First-principles data

When GaInPSb (space group P3m1, no. 156) is calculated with DFT-PBEsol, the volume per atom is 27.0 Å^3/atom.

We ran DFT (r2SCAN) on Al<sub>5</sub>RhLa (space group P4/mmm, no. 123) and found that its volume per atom is 19.3 Å^3/atom.

Measurements on InPO4 (Cmcm) find a volume of 11.75 Å³/atom (diffraction). When InPO<sub>4</sub> (indium(III) phosphate) (space group C222<sub>1</sub>, no. 20) is calculated with N12 (remark: doubtful: it relaxed to a cell whose proportions differ from the given one's by over 8%), the volume per atom is 17.7 Å^3/atom.

We ran N12 on Sb<sub>3</sub>GaN<sub>4</sub> (space group P3m1, no. 156) and found that its volume per atom is 15.0 Å^3/atom.

As measured, GeBr4 (P21/c) has a volume of 34.68 Å³/atom (93 K, diffraction). When GeBr<sub>4</sub> (germanium(IV) bromide) (space group I-42m, no. 121) is calculated with PBEsol+D3, the volume per atom is 30.8 Å^3/atom.

We ran r2SCAN-L on Ni2Al (space group Cmc21) (at 2.5 GPa) and found that its volume per atom is 11.6 Å^3/atom.

We ran DFT (r2SCAN) on La<sub>3</sub>Sb<sub>2</sub>Se (space group P-3m1, no. 164) and found that its volume per atom is 33.0 Å^3/atom.

We ran PET-OMAD-S (machine-learned potential) on Al5InAs6 (space group P-31m) and found that its volume per atom is 18.9 Å^3/atom.

We ran HISS on Al<sub>2</sub>NiPtCo<sub>2</sub> (space group P-4m2, no. 115) (remark: doubtful) and found that its volume per atom is 15.2 Å^3/atom.

When elpasolite Cs2LiLaCl6 (space group Fm-3m) is calculated with PET-OMAD-S (machine-learned potential), the volume per atom is 29.7 Å^3/atom.

When BaCu (space group P63/mmc) is calculated with DFT-PBEsol, the volume per atom is 33.5 Å^3/atom.

We ran DFT (r2SCAN) on GaCo<sub>2</sub>W (space group P4/mmm, no. 123) and found that its volume per atom is 12.1 Å^3/atom.

We ran DFT (LDA) on GaRh<sub>3</sub> (space group P6<sub>3</sub>/mmc, no. 194) and found that its volume per atom is 13.3 Å^3/atom.

When AlIn<sub>3</sub>PAs<sub>3</sub> (space group R3m, no. 160) (ε_[1-100] = -3%, uniaxial) is calculated with r2SCAN+D4, the volume per atom is 25.7 Å^3/atom.

As measured, unstrained AuSe (C2/m) has a volume of 23.02 Å³/atom (diffraction). When beta-gold monoselenide (ε_[001] = +1.5%, uniaxial) is calculated with r2SCAN+D3(BJ)-ATM+SOC, the volume per atom is 23.9 Å^3/atom.

When Pt<sub>5</sub>Cr (space group P-62m, no. 189) is calculated with HISS (remark: not the ground state), the volume per atom is 15.1 Å^3/atom.

In the lab, In2Pt (Fm-3m) shows a volume of 21.48 Å³/atom (diffraction). When fluorite-type In<sub>2</sub>Pt is calculated with DFT (r2SCAN), the volume per atom is 21.9 Å^3/atom.

We ran DFT (LDA) on CuPt<sub>3</sub> (space group Cmmm, no. 65) and found that its volume per atom is 13.9 Å^3/atom.

We ran SevenNet-0 (machine-learned potential) on HfV2Rh9 (space group P-3m1) and found that its volume per atom is 14.4 Å^3/atom.

When PdCs<sub>2</sub>H<sub>6</sub> (space group Fm-3m, no. 225) is calculated with PET-OMAD-S (machine-learned potential), the volume per atom is 19.3 Å^3/atom.

We ran rVV10 on PtHfSSe<sub>3</sub> (space group P3m1, no. 156) and found that its volume per atom is 23.6 Å^3/atom.

When Ca3Bi2 (space group P-3m1) is calculated with hybrid DFT (HSE06) (remark: doubtful: it relaxed to a cell whose proportions differ from the given one's by over 8%), the volume per atom is 35.8 Å^3/atom.

In the lab, unstrained SnSe2 (P-3m1) shows a volume of 25.74 Å³/atom (diffraction). When 1T-SnSe2 (space group P-3m1) (+3% uniaxial strain along [11-20]) is calculated with HSE06+D3(BJ), the volume per atom is 25.1 Å^3/atom.

We ran HSE06+D3 on CaOCl (space group C2/m, no. 12) and found that its volume per atom is 19.9 Å^3/atom.

When HfY<sub>2</sub>N<sub>3</sub> (space group I4/mmm, no. 139) is calculated with DFT (LDA), the volume per atom is 12.9 Å^3/atom.

When NiTiSi<sub>2</sub> (space group P4/nmm, no. 129) is calculated with PET-OMAD-S (machine-learned potential), the volume per atom is 13.0 Å^3/atom.

We ran rigid-ion Morse (force field) on SnZrBa<sub>2</sub>O<sub>6</sub> (space group P4/mmm, no. 123) and found that its volume per atom is 14.4 Å^3/atom.

We ran r2SCAN+D3(BJ) on MoMgSrRaO<sub>6</sub> (space group F-43m, no. 216) and found that its volume per atom is 13.0 Å^3/atom.

When NH<sub>4</sub>At (space group Imm2, no. 44) (-2% biaxial strain parallel to (001)) is calculated with DFT-PBEsol, the volume per atom is 16.6 Å^3/atom.

We ran MACE-MPA-0 (machine-learned potential) on AlIn<sub>4</sub>As<sub>5</sub> (space group I-4, no. 82) and found that its volume per atom is 28.3 Å^3/atom.

We ran PET-OMat-S (machine-learned potential) on Au<sub>4</sub>Pt<sub>4</sub>Rh (space group I4/mmm, no. 139) and found that its volume per atom is 16.4 Å^3/atom.

When NbWTa<sub>4</sub> (space group P4/mmm, no. 123) is calculated with DFT-PBEsol, the volume per atom is 17.2 Å^3/atom.